Simulation summary

crystal	space group	case	method	remark	result	expt.
lutetium orthoaluminate (LuAlO₃)	P6₃/mmc, no. 194	-	DFT-r2SCAN	-	calculated energy band gap 4.18 eV	-
ZnIn₆SiN₈	P3m1, no. 156	-	SevenNet-0 (machine-learned potential)	-	G_VRH 51.72 GPa; aggregate Young's modulus Y (VRH) 136.3 GPa; elastic modulus C11 194.8 GPa; elastic modulus C12 96.75 GPa; elastic modulus C13 81.72 GPa; elastic modulus C33 212.5 GPa	-
diindium pentatelluride (In₂Te₅)	I4/m, no. 87	-	DFT (LDA)	-	reciprocal of the direction-averaged inverse hole effective mass 0.281 m_0; G_VRH 16.45 GPa; aggregate Young's modulus Y (VRH) 39.89 GPa; elastic modulus C11 47.69 GPa; elastic modulus C12 6.67 GPa	-
hexagonal MnFeP	-	-	SCAN	doubtful: it includes the strain energy of another functional's geometry	E_f -0.59 eV/atom	-
P₄NI	P3m1, no. 156	-	rev-vdW-DF2	doubtful	average DOS within approximately ±0.4 eV of the Fermi level 0.238 states/eV per atom	-
NbSiCSn	Pmm2, no. 25	-	rev-vdW-DF2	-	E_f 0.48 eV/atom	-
LaPtSb	F-43m	-	DFT-PBEsol	doubtful: the gap is so narrow that the bands may be inverted	electron band mass 0.03 m_0	-
BaPbHfZrO₆	Pmmm, no. 47	-	DFT-PBEsol	-	calculated direct gap Eg,dir 3.631 eV	-
NbRu₂Al	P4/mmm, no. 123	-	SevenNet-l3i5 (machine-learned potential)	-	volume per atom 14.8 Å^3/atom	NbRu2Al (Fm-3m): volume = 14.43 Å³/atom (diffraction)
SmPtGa₃	I4̄m2, no. 119	-	DFT-PBEsol	not the ground state	average DOS within approximately ±0.2 eV of the Fermi level 2.130 states/eV per atom; spin polarization near EF 78.86 %; highest spin magnetic moment among all atomic sites 5.574 μB	-
CoCuAl₂	Cmme, no. 67	+3% biaxial strain in the (001) plane	EAM (force field)	doubtful: it relaxed to a cell whose proportions differ from the given one's by over 8%	volume per atom 14.7 Å^3/atom	-
silver sulfobromide (Ag₃SBr)	R32, no. 155	-	DFT-r2SCAN	-	electron band mass 0.21 m_0	-
VNiGe	Pnma	-	DFT-PBE	-	net magnetic moment μ 0.00 μ_B/atom	-
HfTaN₂	P6̄m2, no. 187	-	MACE-MPA-0 (machine-learned potential)	-	E_f -1.46 eV/atom	-
Ba₂TiPbO₆	Fm3̄m, no. 225	-	WC	-	electron band mass 0.36 m_0	-
ordered MnS₀.₅Te₀.₅	R3̄m, no. 166	+2.4% uniaxial strain along [0001]	SCAN	doubtful	average DOS within approximately ±0.2 eV of the Fermi level 0.102 states/eV per atom	-